Calculated properties

- InScN2 (space group P3m1), +2% uniaxial strain along [1-100], other dimensions held: GW (G0W0 from LDA) calculated minimum direct band gap 2.135 eV
- Ga4SbAs2P (space group P-42m), on the lattice of Al4SbAs2P: mBJ calculated minimum direct band gap 0.998 eV
- InGaAlAs3 (space group P3m1): r2SCAN+D3(BJ) calculated minimum direct band gap 0.440 eV
- CsNaSe (space group F-43m): DFT (r2SCAN) calculated minimum direct band gap 2.348 eV
- ordered Sc0.5Al0.5N (space group P3m1), -0.75% uniaxial strain along [0001]: DFT-PBEsol calculated minimum direct band gap 3.305 eV
- HfTiSn2S8 (space group C2/m), +3% shear strain between [100] and [010]: DFT-PBEsol (remark: doubtful: the gap is so narrow that the bands may be crossed or inverted) calculated minimum direct band gap 0.072 eV
- α-quartz silica (space group P3221): LAK calculated minimum direct band gap 6.600 eV; vs observed: SiO2 (P42/mnm): optical gap = 8.75 eV (single crystal, 290 K, optical absorption threshold)
- CdHgZn2Te4 (space group Cm), +1% uniaxial strain along [010]: HSE06@PBE calculated minimum direct band gap 1.034 eV
- Ge4S2SeTe (space group Pm), +2% biaxial strain in the (001) plane: GW (G0W0 from PBE) calculated minimum direct band gap 1.112 eV
- HfO2 (hafnium oxide) (space group P-3m1): GW (G0W0 from PBE) calculated minimum direct band gap 6.613 eV; vs observed: HfO2 (monoclinic, P21/c): smallest direct gap = 5.61 eV (powder, 300 K, diffuse reflectance)
- γ-silicon nitride (space group Fd-3m), at 4.5 GPa: DFT-PBE calculated minimum direct band gap 3.471 eV; vs observed: Si3N4 (γ, spinel, Fd-3m) at ambient pressure: band gap = 5.05 eV (direct)
- Hf2ZrTiO8 (space group Cmmm): DFT-PBEsol calculated minimum direct band gap 2.613 eV
- ordered W0.75Mo0.25O3 (space group P4mm), +1.6% biaxial strain in the (001) plane, other dimensions held: DFT-PBE calculated minimum direct band gap 0.161 eV
- cubic barium stannate (space group Pm-3m): DFT-PBEsol (remark: doubtful) calculated minimum direct band gap 1.194 eV; vs observed: smallest direct gap = 3.57 eV (cubic perovskite, single crystal, 300 K, STEM-EELS)
- MoSTe, nanosheet, -2% uniaxial strain along a shortest lattice vector: DFT-PBEsol calculated minimum direct band gap 1.578 eV
- Ge2SbScTe5 (space group P3m1), +3.6% biaxial strain in the (0001) plane, other dimensions held: rVV10 calculated minimum direct band gap 0.380 eV